With GFN1-xTB (tight binding), we obtain for SnSi₅ [#44] (at a pressure of 1.5 GPa) a min. optical phonon freq. at Γ (imag. as negative) of 69.17 cm^-1.
Calculations on AlLuO₃ [#161] with DFT-PBEsol yield a theoretical direct band gap of 5.115 eV.
Calculations on SbTiO₃ [#160] with MACE-MPA-0 (machine-learned potential) yield a min. optical phonon freq. at Γ (imag. as negative) of 133.0 cm^-1.
Calculations on delafossite CuScO2 [R-3m] with RPBE yield a theoretical direct band gap of 2.252 eV. Measurements on it find an optical gap of 3.88 eV (3-layer polytype, powder, UV-vis absorption spectra).
Calculations on AlN ([0001] axis strained uniaxially by -0.5%) with DFT-PBEsol yield an effective mass of electrons of 0.30 m_0.
Calculations on ZrTaN₂ [#156] with DFT-PBE yield an average DOS within approximately ±0.2 eV of the Fermi level of 0.709 states/eV per atom and a mean magnitude of the group velocity on the Fermi surface of 2.895 10⁵ m/s.
Calculations on arsenopyrite (FeAsS) (-4.5% biaxial strain parallel to (100)) with DFT-PBE (remark: doubtful) yield a min. optical phonon freq. at Γ (imag. as negative) of 142.0 cm^-1, a relative permittivity εr (electronic contribution, averaged over directions) of 23.62 and a zero-frequency electronic refractive index (directional average) of 4.861.
Calculations on Y2AsPSe8 [I-4m2] with DFT-PBEsol (remark: doubtful) yield an average DOS within approximately ±0.4 eV of the Fermi level of 0.264 states/eV per atom.